Computed values

At the r2SCAN level, NbBAsO (No. 129) shows a cell volume per atom of 12.9 Å3/atom.
According to r2SCAN+SOC, Ta3NbW2C3 (No. 156) (P3m1 site ordering, fraction of unlike pairs = 25%) has a cell volume per atom of 13.3 Å3/atom.
As measured, unstrained Ag2Mo2O7 (P-1) has a volume of 13.36 Å³/atom (diffraction). At the r2SCAN level, Ag2Mo2O7 (No. 2) ((100) biaxial strain, ε = -2%) shows a cell volume per atom of 13.2 Å3/atom.
At the PET-OMAD-S (machine-learned potential) level, PdCu8 (No. 139) (uniaxial strain ∥ [001]: -1.2%) shows a cell volume per atom of 11.7 Å3/atom.
At the LDA level, CoRu2Cu (No. 123) shows a cell volume per atom of 11.9 Å3/atom.
According to r2SCAN, Mg2STe (I-42d) has a cell volume per atom of 27.6 Å3/atom.
When PdSn4 (Ccce) is measured, the volume is 23.55 Å³/atom (diffraction). According to PET-MAD-S 1.6 (machine-learned potential), PdSn4 (Ccce) has a cell volume per atom of 24.2 Å3/atom.
At the PET-OMat-S (machine-learned potential) level, Pb2SnZnTe4 (P4/mmm) (at 2 GPa) shows a cell volume per atom of 31.0 Å3/atom.
At the PBEsol level, RbCdCl2Br (No. 123) (uniaxial strain ∥ [001]: +2%) shows a cell volume per atom of 29.4 Å3/atom.
According to EAM (force field), W3Co4Ag (No. 156) has a cell volume per atom of 14.5 Å3/atom.
At the r2SCAN level, Ag7Cd (No. 225) shows a cell volume per atom of 17.6 Å3/atom.
According to WC, HfV5 (No. 65) has a cell volume per atom of 14.5 Å3/atom.
Experiment gives unstrained BaCoO2 (P3121) a volume of 16.62 Å³/atom (diffraction). At the rigid-ion Morse (force field) level, BaCoO2 (No. 67) ((010) biaxial strain, ε = -1.5%) shows a cell volume per atom of 14.8 Å3/atom.
When ZnGeAs2 (I-42d) at ambient pressure is measured, the volume is 22.40 Å³/atom (diffraction). According to PBEsol, chalcopyrite ZnGeAs2 (at 2 gigapascals) has a cell volume per atom of 21.8 Å3/atom.
According to PBEsol, YAu4In (Cmmm) has a cell volume per atom of 20.3 Å3/atom.
At the PBEsol level, Ru2Si (No. 194) shows a cell volume per atom of 13.0 Å3/atom.
Measurements on PbTe (Fm-3m) find a volume of 33.73 Å³/atom (diffraction). At the HSE06 level, PbTe (No. 194) shows a cell volume per atom of 35.1 Å3/atom.
At the r2SCAN+D3(BJ) level, NbSn2S6 (No. 12) shows a cell volume per atom of 22.2 Å3/atom.
According to EAM (force field), Ti4Mg3 (No. 139) has a cell volume per atom of 19.8 Å3/atom.
At the GFN1-xTB (tight binding) level, In2Ga2P3Sb (No. 8) ((010) biaxial strain, ε = +1.5%) shows a cell volume per atom of 25.7 Å3/atom.
According to PBEsol, CrPd9Ag2 (No. 123) (ferromagnetic order) has a cell volume per atom of 14.7 Å3/atom.
According to rVV10, C6H12S2 (No. 2) (at 0.5 gigapascals) has a cell volume per atom of 9.4 Å3/atom.
Measurements on unstrained S (Fddd) find a volume of 25.32 Å³/atom (diffraction). At the HSE06+D3 level, S (No. 14) (uniaxial strain ∥ [001]: -1.2%) shows a cell volume per atom of 27.8 Å3/atom.
According to SevenNet-0 (machine-learned potential), Mg4PtCu3 (No. 123) has a cell volume per atom of 15.7 Å3/atom.
At the LDA level, TaAs2PO10 (No. 69) (at 8 gigapascals) shows a cell volume per atom of 9.4 Å3/atom.
At the rVV10 level, AsSb2Te4 (No. 166) shows a cell volume per atom of 32.1 Å3/atom.
At the rev-vdW-DF2 level, Hf2ZrSe4Te2 (No. 8) (at 2 gigapascals) shows a cell volume per atom of 25.2 Å3/atom.
At the PBEsol level, YHgPb (No. 186) shows a cell volume per atom of 25.5 Å3/atom.
According to HSE12, Sc3CP (No. 63) has a cell volume per atom of 16.5 Å3/atom.
According to PBEsol, SnGe4Se3Te2 (No. 107) ((110) biaxial strain, ε = -1%) has a cell volume per atom of 24.3 Å3/atom.
According to rVV10, AlBNSb (P3m1) has a cell volume per atom of 14.8 Å3/atom.
According to MACE-MPA-0 (machine-learned potential), Al4PBiSb2 (No. 121) has a cell volume per atom of 28.0 Å3/atom.